Simulation summary

We ran r²SCAN on Sn substituting for As in Zr6FeAs2 (P-62m) (1 in 6) and found that its lattice parameter a is 7.572 Å, its c lattice constant is 3.571 Å, its average nearest-neighbor distance at the 9-coordinate dopant site is 2.975 Å and its relative change in volume per atom is 1.782 %.

When trigonal PdNi2InSb (P3m1) is calculated with PET-OMat-S (machine-learned potential), the ΔEf is -0.2 eV per atom.

We ran r²SCAN on Sr2AlGeAs (P21/m) and found that its atomic volume is 30 Å³/atom.

We ran LDA on Hg substituting for Zn (site 5 of 6) in Zn6STe5 (Pm) (1 in 12) and found that its energy of substitution is 0.8 eV.

When a (0 1 0)-oriented monoclinic TaNbAsP surface (Cm) (6.7 Å thick film) is calculated with r²SCAN, the WF is 4.8 eV.

When monoclinic Mo7Ag (C2/m) is calculated with r²SCAN, the lattice parameter a is 5.473 Å, the b lattice parameter is 8.908 Å and the c lattice constant is 5.489 Å.

We ran r2SCAN+rVV10 on Co3Zn (P-6m2) and found that its near-Fermi-level density of states (DOS, window half-width ≈ 0.2 eV) is 0.810 states/eV per atom, its Fermi-surface average of vF is 2.847 10⁵ m/s, its spin polarization around the Fermi energy is -64.81 % and its largest local spin magnetic moment μ_spin is 1.928 μB.

We ran PET-OMat-S (machine-learned potential) on a Zr-for-Sc substitution in tetragonal MgSc2Co (P4/mmm) (substitution level 1/16) and found that its energy of substitution is 0.4 eV.

We ran HSE06+D3 on rhombohedral Mg2SbAsSe6 (R3) and found that its calculated density is 4.564 g/cm3, its avg. NN distance rNN is 2.463 Å, its lattice parameter a is 6.573 Å, its c lattice constant is 20.98 Å, its mean interatomic distance between antimony and its 4 nearest neighbouring atoms is 2.488 Å and its mean interatomic distance between arsenic and its 4 nearest neighbouring atoms is 2.379 Å.

When monoclinic TaW2S3Se3 (Cm) is calculated with r2SCAN+D3(BJ), the atomic volume is 19 Å³/atom.

When a (010) film of RbCo3O6 (about 13 Å thick (on the ordered crystal's own axes), with Rh for the outermost Co) is calculated with r²SCAN, the WF is 4.6 eV.

We ran DD-r2SCANH on a neutral S-on-Pt antisite in cubic platinum disulfide (PtS2) (Fd-3m) (calculated in a cell of 24 atoms) and found that its calculated largest eigenvalue gap in the neighborhood of the Fermi level is 1.014 eV and its calculated HOMO-LUMO energy gap ΔEHL is 1.014 eV. Experiment gives undoped PtS2 (P-3m1) a band gap of 0.7 eV (powder, quoted from Hulliger).

We ran PET-OMat-S (machine-learned potential) on a Ni-for-Rh substitution in tetragonal Mn3RhN (P-4m2) (substitution level 1/8) (remark: doubtful) and found that its energy of substitution is 0.4 eV.

We ran vdW-DF3-opt2 on a (11-20)-oriented hexagonal Ba3SnN surface (P63/mmc) (15.1 Å thick film) and found that its WF is 2.6 eV.

We ran LDA on a (1 0 0)-oriented tetragonal NiCu2Al surface (I-4m2) (7.2 Å thick film) and found that its surface formation energy is 2.4 J/m2.

We ran HISS on a neutral native Br interstitial in trigonal KNaTeBr6 (P312) (calculated in a cell of 27 atoms) (remark: doubtful) and found that its calculated largest eigenvalue gap in the neighborhood of the Fermi level is 2.428 eV.